According to PET-MAD-S 1.6 (machine-learned potential), PdNb2 [Fmmm, #69] ((100)-plane biaxial strain: +0.5%) has a volume of 16.9 Å³ per atom. According to rev-vdW-DF2, AuCuCl6 [R-3] has a volume of 21.9 Å³ per atom. According to optB88-vdW, CuPt2Hf [P4/mmm, #123] has a volume of 15.9 Å³ per atom. According to HISS, Sc4As3S [Cmmm, #65] ((001)-plane biaxial strain: -2%) has a volume of 19.1 Å³ per atom. At the DFT (PBEsol) level, W2NbTaBC [P1, #1] shows a volume of 13.2 Å³ per atom. At the MACE-MPA-0 (machine-learned potential) level, Ti4AuC2S [P-6m2] shows a volume of 13.3 Å³ per atom. According to PET-OMAD-S (machine-learned potential), AlIrHfMg [F-43m, #216] has a volume of 16.3 Å³ per atom. According to HSEsol, mercury telluride (HgTe) [F-43m, #216] has a volume of 34.1 Å³ per atom. In experiments on it, the volume is 33.50 Å³/atom (diffraction). According to MS0, In2PBi [I-42d, #122] has a volume of 31.3 Å³ per atom. According to DFT (r2SCAN), Pb2GeSn [P3m1] (-0.8% biaxial strain in the (0001) plane) has a volume of 34.8 Å³ per atom. According to HSE06+D3(BJ), Ga6In2Se7S [P3m1, #156] ((0001)-plane biaxial strain: +1%) has a volume of 24.7 Å³ per atom. According to PET-OMat-S (machine-learned potential), NaSbSe2 [R-3m, #166] ((11-20)-plane biaxial strain: -1.5%) has a volume of 25.9 Å³ per atom.